Computed values

compound & symmetry & system & experimental value & method & remark & result \\
\hline
rhombohedral Ta$_2$C & R-3m & constrained to the Zr$_2$C lattice & - & mBEEF & - & N(E) within ~0.2 eV of E$_F$ 0.449 states/eV per atom; Fermi velocity averaged over the Fermi surface 3.209 10⁵ m/s \\
cubic antiperovskite Ca3GeO & Pm-3m & - & - & PET-OMat-S (machine-learned potential) & without LO-TO splitting & highest Γ-point phonon frequency 324 cm⁻¹ \\
tetragonal Y$_4$MnFeZn$_2$C$_2$ & I4/mmm & - & - & r2SCAN & doubtful & shear modulus (VRH average) 55.25 GPa; VRH Young's modulus 141.9 GPa; highest phonon frequency at q = 0 for the cell used in the calculation 796.8 cm⁻¹; ν$_H$ 0.284; longitudinal sound velocity v$_l$ (polycrystalline) 5.733 km s⁻¹; polycrystalline transverse sound velocity 3.147 km s⁻¹ \\
tetragonal OI$_2$ & I4$_1$/amd & - & - & r2SCAN+D3(BJ) & - & cell volume per atom 28.0 Å3/atom \\
orthorhombic Cd$_2$Be$_2$S$_3$Se & Amm2 & pressurized to 5 GPa & - & PBEsol & - & lowest optical-branch frequency at the BZ center (negative for an imaginary mode) 41.29 cm⁻¹; ε$_∞$ (isotropic average) 6.347; orientationally averaged refractive index in the long-wavelength limit 2.519 \\
tetragonal Al$_4$PAs$_2$Sb & P-42m & - & - & PBEsol & - & lowest optical-branch frequency at the BZ center (negative for an imaginary mode) 80.21 cm⁻¹; κ$_l$,avg (300 K) 35.05 W m⁻¹ K⁻¹; in-plane (⊥ c) lattice thermal conductivity at 300 K 34.41 W m⁻¹ K⁻¹; lattice contribution to the c-axis thermal conductivity at 300 K 36.34 W m⁻¹ K⁻¹; mean phonon thermal conductivity κ$_{ph}$ at 300 K, excluding phonon-isotope scattering 35.66 W m⁻¹ K⁻¹ \\
tetragonal BaZn$_2$GeSi & I4mm & - & - & PBEsol & - & bulk resistivity × MFP, basal plane 25.24 10⁻¹⁶ Ω m²; ρλ along the c-axis 37.94 10⁻¹⁶ Ω m²; ν$_H$ 0.219; longitudinal sound velocity v$_l$ (polycrystalline) 4.599 km s⁻¹; polycrystalline transverse sound velocity 2.760 km s⁻¹; Θ$_D$ (elastic) 333.3 K \\
tetragonal LiNaSO$_4$ & I-4 & - & - & PBEsol & - & shear modulus (VRH average) 13.21 GPa; VRH Young's modulus 35.47 GPa; C$_{11}$ 57.91 GPa; C$_{12}$ 26.91 GPa; C$_{13}$ 30.64 GPa \\
orthorhombic Cu$_2$MnZrSe$_4$ & Fmm2 & - & - & PBEsol+DMFT & - & maximum long-time d-shell magnetic moment in the paramagnetic phase 4.723 μB; largest instantaneous d-shell magnetic moment 4.754 μB \\
cubic InPdF$_3$ & Pm-3m & - & - & r2SCAN & - & highest phonon frequency at q = 0 for the cell used in the calculation 451.0 cm⁻¹ \\
cubic Ru$_4$Cu$_3$NiP$_4$ & P-43m & - & - & HSE06 & - & cell volume per atom 13.1 Å3/atom \\
rhombohedral AuSiAs & R3m & -3% strain applied along the [11-20] axis & - & PBEsol & - & ΔE vs. the undeformed cell 6.295 meV atom⁻¹; stress along the uniaxial loading direction (positive for tension) -3.115 GPa \\
BaSrMg3O5 & Imm2 & - & - & SevenNet-0 (machine-learned potential) & doubtful: the cell and its end members may not have kept one structure & energy of mixing ΔE$_{mix}$ (reference states: Sr$_2$Mg$_3$O$_5$ and Ba$_2$Mg$_3$O$_5$, both in space group Immm) 10.75 meV atom⁻¹ \\
tetragonal Ca$_2$ZnNSb & P4/mmm & - & - & vdW-DF3-opt2 & without LO-TO splitting & highest Γ-point phonon frequency 487 cm⁻¹ \\
trigonal Cs$_2$AgRhCl$_6$ & P-3m1 & - & - & PBEsol & - & bulk modulus B 10 GPa \\
ZrCu2Zn & Fm-3m & - & - & WC & - & bulk modulus B 152 GPa \\
open-framework Si (Si24) & Cmcm & +1% biaxial strain in the (010) plane & Si (Cmcm): a = 3.818, b = 10.692, c = 12.637 Å (powder X-ray diffraction, on the paper's own axes); unstrained Si (Si24, Cmcm): density = 2.163 g/cm³ & HSE06 & - & length of lattice vector a 3.867 Å; unit cell dimension b 10.65 Å; c-axis lattice parameter 12.81 Å; D$_{calc}$ 2.121 g/cm3; average distance from each atom to its closest neighbor 2.345 Å; shortest Si–X distance (X in the first shell) 2.335 Å \\
ThCr2Si2-type LaCo$_2$P$_2$ & - & pressurized to 4 GPa & LaCo2P2 (I4/mmm) at ambient pressure: saturation moment per atom = 0.16 μB & PBEsol & - & magnetization M 0.16 μB/atom \\
Na2KPS4 & I-42m & - & - & DD-r2SCANH & - & calculated minimum direct energy gap 4.966 eV \\
tetragonal Hf$_2$Sn & I4/mmm & - & - & optB88-vdW & - & cell volume per atom 21.8 Å3/atom \\
Mg2CdHgTe4 & P3m1 & +2% biaxial strain in the (0001) plane & - & HSE06 & - & out-of-plane strain normal to (0001) -1.507 % \\
rhombohedral ordered Si$_{0.5}$Ge$_{0.3}$Sn$_{0.2}$ & R3m & pressurized to 4 GPa & - & HSE06 & doubtful & calculated band gap 0.21 eV \\
rhombohedral CaIn$_2$PbBr$_6$ & R3 & - & - & DD-r2SCANH & - & calculated band gap 4.71 eV \\
tetragonal CuAl$_3$P$_2$Se$_2$ & P-4m2 & - & - & PET-OMAD-S (machine-learned potential) & - & lowest optical-branch frequency at the BZ center (negative for an imaginary mode) 67.21 cm⁻¹; κ$_l$,avg (300 K) 9.558 W m⁻¹ K⁻¹; in-plane (⊥ c) lattice thermal conductivity at 300 K 11.76 W m⁻¹ K⁻¹; lattice contribution to the c-axis thermal conductivity at 300 K 5.158 W m⁻¹ K⁻¹; mean phonon thermal conductivity κ$_{ph}$ at 300 K, excluding phonon-isotope scattering 9.731 W m⁻¹ K⁻¹ \\
cubic Pb & Fm-3m & - & volume = 30.33 Å³/atom (diffraction) & PBEsol & - & cell volume per atom 29.9 Å3/atom \\
orthorhombic ordered Sc$_{0.75}$In$_{0.25}$N & Cmmm & - & - & HSE03 & - & calculated band gap 1.64 eV \\
ordered In0.25Ga0.25Al0.5N & I-4 & +1.5% biaxial strain in the (001) plane & - & CHGNet 0.3.0 (machine-learned potential) & - & lowest optical-branch frequency at the BZ center (negative for an imaginary mode) 157.1 cm⁻¹ \\
trigonal ZnSnSe & P3m1 & - & - & HSE06 & - & bulk modulus B 51 GPa \\
HfGe2SiO8 & I-4m2 & - & - & PET-OMat-S (machine-learned potential) & without LO-TO splitting & highest Γ-point phonon frequency 936 cm⁻¹ \\
rhombohedral Sr$_3$CuAg$_2$As$_3$ & R32 & - & - & HSE06 & - & E$_{form}$ -0.86 eV/atom \\
tetragonal BaAgGa$_3$ & I4mm & (001)-plane biaxial strain: +2.4%, cell clamped out of plane & - & r2SCAN & - & lowest optical-branch frequency at the BZ center (negative for an imaginary mode) 61.20 cm⁻¹ \\
Ru2CuPtO8 & Immm & - & - & PET-OMat-S (machine-learned potential) & - & lowest optical-branch frequency at the BZ center (negative for an imaginary mode) 133.7 cm⁻¹ \\